DFT results

Task: estimate the mBEEF result for W₃Ta in Immm, no. 71 (biaxially strained by -2% in the (001) plane).
Answer: volume per atom 15.4 A^3/atom

Task: estimate the DFT-r2SCAN result for Ni₂LaP₂ in I4/mmm, no. 139 (biaxially strained by +2% in the (001) plane).
Answer: volume per atom 15.7 A^3/atom
In experiments on unstrained Ni2LaP2 (I4/mmm), the volume is 15.47 Å³/atom (diffraction).

Q: What does mBEEF give for ZnCN2 in R-3m (-2.4% biaxial strain in the (11-20) plane)?
A: The volume per atom is 10.7 A^3/atom.
In the lab, unstrained ZnCN2 (I-42d) shows a volume of 13.16 Å³/atom (293 K, diffraction).

Task: estimate the DFT-r2SCAN result for Al₂CuLiSe₄ in I4̄2m, no. 121.
Answer: volume per atom 22.1 A^3/atom

Q: What does DFT (LDA) give for Tl3TaS4 in I-43m?
A: The volume per atom is 26.2 A^3/atom.
Measurements on it find a volume of 28.20 Å³/atom (diffraction).

Q: What does DFT (LDA) give for Sn₂TiZr₂Hf₃ in Fmmm, no. 69?
A: The volume per atom is 20.0 A^3/atom.

Task: estimate the DFT-r2SCAN result for Na2Pd3O4 in Immm (-2% uniaxial strain along [001]).
Answer: volume per atom 12.0 A^3/atom

Q: What does DFT-PBEsol give for ScLuSi in I4/mmm, no. 139?
A: The volume per atom is 21.0 A^3/atom.

Task: estimate the BEEF-vdW result for GaBr₂I in P1̄, no. 2 (at p = 2 GPa).
Answer: volume per atom 34.0 A^3/atom

Q: What does DFT-r2SCAN give for Al4NPAs2 in Pm?
A: The volume per atom is 18.5 A^3/atom.

Q: What does DFT-HSE06 give for W₅Sc in P2/m, no. 10?
A: The volume per atom is 16.3 A^3/atom.

Task: estimate the MACE-MPA-0 (machine-learned potential) result for Z phase (CrTaN) (biaxially strained by -0.75% in the (001) plane).
Answer: volume per atom 11.1 A^3/atom

Task: estimate the DFT-PBEsol result for In₂Cu₄TiMg in P4/mmm, no. 123.
Answer: volume per atom 15.0 A^3/atom

Task: estimate the mBEEF result for ordered Mg₀.₇₅Zn₀.₂₅Se in R3̄m, no. 166 (at p = 2.5 GPa).
Answer: volume per atom 19.3 A^3/atom

Task: estimate the WC result for IrNaS₂ in P3̄m1, no. 164.
Answer: volume per atom 17.9 A^3/atom

Q: What does DFT-r2SCAN give for Al₄NP₃ in Amm2, no. 38 (biaxially strained by -0.75% in the (001) plane)?
A: The volume per atom is 17.4 A^3/atom.

Task: estimate the GFN1-xTB (tight binding) result for Ga₄ZnMgO₈ in F4̄3m, no. 216.
Answer: volume per atom 11.3 A^3/atom

Task: estimate the MS-PBEl result for TiMoHfN₃ in P3̄m1, no. 164.
Answer: volume per atom 10.4 A^3/atom

Task: estimate the r2SCAN+rVV10 result for Ta2VCo2Cu in C2/m.
Answer: volume per atom 13.1 A^3/atom

Task: estimate the r2SCAN+D3(BJ)-ATM result for WZr4TiN6 in P4mm.
Answer: volume per atom 11.3 A^3/atom

Q: What does mBEEF give for HfCo₂Ge₂ in I4/mmm, no. 139?
A: The volume per atom is 13.8 A^3/atom.

Q: What does DFT-PBEsol give for ZnPtBa in P6₃/mmc, no. 194 (ε_[112̄0] = +1%, uniaxial)?
A: The volume per atom is 25.1 A^3/atom.

Q: What does DFT-PBEsol give for MgAg2Cu in I4/mmm?
A: The volume per atom is 15.6 A^3/atom.

Q: What does vdW-DF2 give for Mg₅BaP₄ in P3̄m1, no. 164 (ε_[11̄00] = +2.25%, uniaxial)?
A: The volume per atom is 23.4 A^3/atom.

Q: What does SevenNet-l3i5 (machine-learned potential) give for Rb2PdF6 in P-3m1?
A: The volume per atom is 17.5 A^3/atom.
Experimentally, Rb2PdF6 (Fm-3m) has a volume of 17.48 Å³/atom (diffraction).

Q: What does DFT-PBEsol give for BiTl₂YSeS₃ in Pm, no. 6?
A: The volume per atom is 26.4 A^3/atom.

Q: What does r2SCAN+D3(BJ) give for Pt₃S₂Se₂Te₂ in P3m1, no. 156?
A: The volume per atom is 21.2 A^3/atom.

Task: estimate the r2SCAN+D4 result for alpha-lithium aluminate in R3̄m, no. 166.
Answer: volume per atom 7.9 A^3/atom
As measured, LiAlO2 (P41212) has a volume of 10.52 Å³/atom (diffraction).

Task: estimate the EAM (force field) result for AgZrTa in Cmme (remark: doubtful: it relaxed to a cell whose proportions differ from the given one's by over 8%).
Answer: volume per atom 19.6 A^3/atom

Q: What does HSE12 give for Sn₄Ni₂Pd in R3̄m, no. 166 (at p = 4 GPa)?
A: The volume per atom is 18.2 A^3/atom.

Q: What does optPBE-vdW give for AgCd2GaTe4 in I-42m?
A: The volume per atom is 34.3 A^3/atom.

Task: estimate the DFT-r2SCAN result for thallium hexafluoroarsenate (TlAsF₆) in R3̄m, no. 166.
Answer: volume per atom 15.5 A^3/atom